Y2TiLi6 (P6/mmm) was studied in DFT-PBEsol, where its volume per atom equals 21.5 A^3/atom.
Within DFT (r2SCAN), SrCoAlO6 (No. 163) is found to have a volume per atom of 12.6 A^3/atom.
CuPt4Ag3 (P3m1) was studied in DFT-PBEsol, where its volume per atom equals 15.1 A^3/atom.
Within PET-OMAD-S+D3(BJ) (machine-learned potential), TiClI3 (No. 186) is found to have a volume per atom of 35.6 A^3/atom.
ScCuPb (No. 189) was studied in DFT-PBEsol, where its volume per atom equals 19.4 A^3/atom.
Within DFT (r2SCAN), C40 CrSi2 (+1% uniaxial strain along [11-20]) is found to have a volume per atom of 11.7 A^3/atom. In the lab, unstrained CrSi2 (P6422) shows a volume of 12.02 Å³/atom (diffraction).
Yb2Eu2Bi2O (I4/mmm) (+3% biaxial strain in the (001) plane) was studied in MACE-MPA-0 (machine-learned potential), where its volume per atom equals 29.2 A^3/atom.
Pb2ScBiO6 (No. 148) (+0.75% uniaxial strain along [0001]) was studied in hybrid DFT (HSE06), where its volume per atom equals 14.2 A^3/atom.
CaCuSb2 (No. 129) was studied in PET-OMat-S (machine-learned potential), where its volume per atom equals 24.0 A^3/atom.
Within PET-OMat-S (machine-learned potential), YScInN3 (No. 44) is found to have a volume per atom of 13.1 A^3/atom.
Within vdW-DF-C09, ordered Ge0.5Sn0.5STe (No. 164) is found to have a volume per atom of 23.9 A^3/atom.
Within DFT-PBEsol, Ni (Im-3m) is found to have a volume per atom of 10.5 A^3/atom. In the lab, Ni (Fm-3m) shows a volume of 10.94 Å³/atom (diffraction).
CaTe (Pm-3m) (at 1 GPa) was studied in hybrid DFT (HSE06), where its volume per atom equals 29.4 A^3/atom. Experiment gives CaTe (Fm-3m) at ambient pressure a volume of 31.93 Å³/atom (diffraction).
MnFe2MgN (No. 123) was studied in DFT-PBEsol, where its volume per atom equals 10.7 A^3/atom.
Zr2Co2Li (No. 71) (-1% uniaxial strain along [010]) was studied in DFT-PBEsol, where its volume per atom equals 15.1 A^3/atom.
Within DFT (r2SCAN), KV2S2O (No. 123) (+1.6% biaxial strain in the (001) plane) is found to have a volume per atom of 18.6 A^3/atom.